Simulation summary

* KBrO3 (R3m): DFT-r2SCAN mean atomic volume 17 A^3/atom [lab value: volume = 16.95 Å³/atom (diffraction)]
* AcGaO3 (Pm-3m, cubic), (211) facet: DFT-r2SCAN specific surface energy 1.4 J/m²
* Se2W (R3m, rhombohedral): full matrix elements in PBEsol, on HSE06's bands electron mobility calculated with full electron–phonon matrix elements 1400 cm²/Vs, μ_h from full matrix elements 410 cm²/Vs
* Ag2PdS (Cmcm, orthorhombic): DFT-r2SCAN E_p,mid/E_p,max of the three principal plasma energies 0.55, solar absorptivity of a planar surface 57 %, light transmittance τ_v of a layer of thickness 10 nm under daylight illumination 36 %, −Re(ε)/Im(ε) at a wavelength of 633 nm 0.00, 633 nm reflectivity 38 %, variation of reflectance R with polarisation at 633 nm 13 points
* In2Se5 (C2/m, monoclinic), (20-1) facet: r2SCAN+rVV10 ionisation energy 5.6 eV
* Cu2HfNa2S4 (C2/m, monoclinic), (20-1) facet: DFT-r2SCAN specific surface energy 0.3 J/m²
* Ti3Mn (Fm-3m), (331) surface: DFT-r2SCAN workfunction 3.8 eV
* TlMgSbO4·6H2O (Pmn21, orthorhombic): r2SCAN+rVV10 total magnetic moment per atom 0.0 Bohr magnetons per atom
* YMn2B6 (Immm): DFT-r2SCAN mean atomic volume 9 A^3/atom
* S2Si (P21/c, monoclinic): rev-vdW-DF2 mean atomic volume 23 A^3/atom [lab value: S2Si (I-42d): volume = 21.34 Å³/atom (diffraction)]
* MgMnSiO4 (Imma): DFT-r2SCAN 1/α at 30.4 nm (TDDFT) 22.8 nm, 1/α at 58.4 nm (TDDFT) 6.4 nm, TD-DFT reflectivity R at λ = 30.4 nm 0.86 %, TD-DFT reflectivity R at λ = 58.4 nm 15.6 %
* Ir4LiTh (F-43m, cubic): r2SCAN, intrinsic part, bands filled at 300 K (remark: without its moments) r²SCAN intrinsic SHC for a spin current polarized along its flow direction 0 ħ/e S/cm, r2SCAN SHC -262 ħ/e S/cm
* AgSe2 (Pa-3, cubic): r2SCAN+rVV10 K_0 63 GPa
* CdSSe4Zn4 (I-4, tetragonal), temperature: 300: DFT-r2SCAN κ_ph ∥ c (300 K, BTE, r2SCAN) 7.37 W/mK, lattice thermal conductivity enhancement on isotopic purification at 300 K (r2SCAN) 2.1 %
* AcAlO3 (Pm-3m, cubic), (211) facet: DFT-r2SCAN ionisation energy 6.2 eV
* Ag2Mg2TeO6 (C2/m): G0W0@r2SCAN, before the exciton computed fundamental gap from G0W0 without electron–hole interaction 3.20 eV
* SSb3Sc4 (Cmmm, orthorhombic): Ziman's formula (on r2SCAN's electron-phonon coupling, with PBEsol's spin-orbit correction) d ln ρ_e-ph/dT at T = 300 K (r2SCAN, SOC-corrected where applicable) 0.369 % per K
* AuRhTa6 (Pm-3, cubic), compare: elements: DFT-PBEsol V_PBEsol 17.01 A^3/atom, E_form at the PBEsol level -0.208 eV atom⁻¹
* Lu6Te2S (P21/c): DFT-r2SCAN theoretical density 9.61 g/cm³, decomposition energy (negative if stable) 70 meV/atom, cohesive energy of the solid 4.72 eV atom⁻¹, total density of states (TDOS) at E_F 0.67 per eV per atom
* Se2TeZn3 (Imm2, orthorhombic), wavelength: 580, thickness: 500, diameter: 5, bias: 0, gap: HSE06, bands: semilocal: a photodiode's simulation (drift-diffusion, with HSE06's gap and AMSET on r2SCAN's bands) photodiode cut-off frequency 36.79 GHz, photodiode quantum efficiency (QE) at 580 nm 65 %, efficiency-bandwidth product 23.98 GHz, J_sat 9867.2 A/cm²
* KLiSn (I4/mmm, tetragonal): DFT-r2SCAN enthalpy of formation -0.3 eV atom⁻¹
* O2PbZr2 (I4/mmm, tetragonal): DFT-r2SCAN (remark: the magnetic order is undecided) total magnetic moment per atom 0.0 Bohr magnetons per atom
* FeSi2 (Cmce, orthorhombic): Boltzmann equation in r2SCAN fraction of the phonon thermal conductivity carried by interband tunneling at 300 K (r2SCAN BTE) 2.73 %, κ_L anisotropy (max/min) at 300 K from the r²SCAN phonon BTE 1.02, lowest directional κ_L at 300 K (r2SCAN, phonon BTE) 26.59 W/mK, mean relative phonon linewidth at 300 K (BTE, r2SCAN) 0.32 %, κ_l,avg (300 K, phonon BTE, r2SCAN) 26.91 W/mK [lab value: thermal conductivity = 12.2 W/(m K) (polycrystal, 293 K)]
* FNaNiO4S (C2/c, monoclinic): r2SCAN+U theoretical density 3.60 g/cm³, decomposition energy (negative if stable) -13 meV/atom